First-principles data

Compound & Symmetry & System & Functional & Remark & Maximum zone-center phonon frequency (no LO-TO splitting) [cm⁻¹] & experimental value \\
\hline
AgCdSn & I4mm, #107 & - & PET-MAD-S 1.6 (machine-learned potential) & without LO-TO splitting & 116 & - \\
In2GaTe3 & P-3m1, #164 & - & vdW-DF2 & without LO-TO splitting & 108 & - \\
MgHgZn3S5 & R3m & on the lattice of CdHgZn3S5 & PBEsol & without LO-TO splitting & 376 & - \\
NbB3 & R-3m, #166 & - & PBEsol & without LO-TO splitting & 870 & - \\
FeAlGe & P4/nmm, #129 & +6.75% shear deformation between [110] and [001] & PET-OMat-S (machine-learned potential) & without LO-TO splitting & 341 & - \\
Sc2Zr3N4 & P-3m1, #164 & - & PBEsol & without LO-TO splitting & 562 & - \\
Mg4PdCu & I422 & - & PBEsol & without LO-TO splitting & 270 & - \\
Fe2AlSi & P4/mmm, #123 & -2.4% equibiaxial strain in (100) & LDA & without LO-TO splitting & 435 & - \\
ZnNbF6 & P312, #149 & +1.6% equibiaxial strain in (0001) & PBEsol & without LO-TO splitting & 594 & - \\
TeSe2 & C2 & -3% uniaxial strain along [010] & r2SCAN+D3(BJ) & without LO-TO splitting & 201 & - \\
In5AlAs3Bi3 & P3m1, #156 & same cell size and shape as In5AlAs3Sb3 & PBEsol & without LO-TO splitting & 353 & - \\
In2Ga3As4Sb & R3m & - & PET-MAD-S 1.6 (machine-learned potential) & without LO-TO splitting & 261 & - \\
chalcopyrite silver indium selenide & - & +1.5% biaxial strain in (110), no Poisson relaxation & PBEsol & without LO-TO splitting & 194 & unstrained AgInSe2 (I-42d): highest zone-centre phonon 219 cm⁻¹ (single crystal, polarised far-infrared reflectivity at room temperature) \\
platinum monoboride & P-3m1, #164 & - & PET-OMAD-S (machine-learned potential) & without LO-TO splitting & 635 & - \\
In3As2Sb & P63mc & - & r2SCAN & without LO-TO splitting & 216 & - \\
zirconium monotelluride & P4/nmm, #129 & - & PBEsol & without LO-TO splitting & 186 & - \\